Ca3SnSe2S2 in P4/mmm | r2SCAN+rVV10 | volume: 24.7 Å³ per atom
HfTaIr2SnBi in P-4m2 | DFT (r2SCAN) | volume: 20.9 Å³ per atom
Hf4C3Br2 in P-3m1 | DFT (r2SCAN) | volume: 16.7 Å³ per atom
Be2NiO3 in P42/mmc | DFT (r2SCAN) | volume: 7.8 Å³ per atom
Ba2Au3Ga5 in Ibam | DFT (r2SCAN) | volume: 22.6 Å³ per atom
alpha-GdB3O6 | DFT (r2SCAN) | volume: 9.8 Å³ per atom; vs experiment: volume 9.81 Å³/atom (diffraction)
MgHf3N in Cmcm | DFT (r2SCAN) | volume: 17.8 Å³ per atom
V2Mn5Co2Al3 in Immm | DFT (r2SCAN) | volume: 12.7 Å³ per atom
Ge2Sb2Te3 in R-3m | rev-vdW-DF2 | volume: 28.5 Å³ per atom
LiCu2Al in Fm-3m | DFT (r2SCAN) | volume: 12.4 Å³ per atom
TiGe2O6 in P42/mnm | r2SCAN+U | volume: 9.7 Å³ per atom
Cd2InAsS2 in Cmc21 | hybrid DFT (HSE06) | volume: 26.5 Å³ per atom
Ag2AlBO4 in I-4 | B3LYP | volume: 11.2 Å³ per atom
CsLu(SeO3)I2 in P21/m | hybrid DFT (HSE06) | volume: 29.1 Å³ per atom
Li3Cu in Pnma | DFT (r2SCAN) | volume: 17.0 Å³ per atom
β-VO(PO4) in Pnma | hybrid DFT (HSE06) | volume: 12.6 Å³ per atom; vs experiment: volume 11.87 Å³/atom (diffraction)
ordered Sr0.5Ca1.5Al3O6 in R3m | DFT (r2SCAN) | volume: 16.9 Å³ per atom
Cs2TlSc(BO3)2 in P21 | DFT (r2SCAN) | volume: 19.0 Å³ per atom
PbPoO3 in Pna21 | r2SCAN+rVV10 | volume: 16.5 Å³ per atom
Ca2Pt6B in Fm-3m | DFT (r2SCAN) | volume: 15.9 Å³ per atom
Sn3P4 in P-43m | DFT (r2SCAN) | volume: 25.4 Å³ per atom
CaIn2As2Se2S2 in R-3m | r2SCAN+rVV10 | volume: 26.1 Å³ per atom
ScZr6NbN8 in Fm-3m | DFT (PBEsol) | volume: 11.5 Å³ per atom
Zn3Si2O7 in P21 | DFT (r2SCAN) | volume: 12.1 Å³ per atom
YBiO3 in R3c | HSEsol | volume: 15.5 Å³ per atom
Ca7(CN2)3F8 in C2/m | r2SCANh | volume: 14.1 Å³ per atom
rock-salt HgSe in Fm-3m | DFT (r2SCAN) | volume: 23.6 Å³ per atom; vs experiment: HgSe (F-43m): volume 27.98 Å³/atom (diffraction)
ordered SiSb0.5As1.5 in Pbam | r2SCAN+rVV10 | volume: 24.5 Å³ per atom
PtZn4 in I4/m | DFT (r2SCAN) | volume: 14.0 Å³ per atom
ordered Na1.5Li0.5BeF4 in C2/m | DFT (r2SCAN) | volume: 10.8 Å³ per atom
LiMgZnNb4N7 in R3m | DFT (r2SCAN) | volume: 10.5 Å³ per atom
TaBO4 in I41/a | hybrid DFT (HSE06) | volume: 8.1 Å³ per atom; vs experiment: TaBO4 (I41/amd): volume 8.82 Å³/atom (diffraction)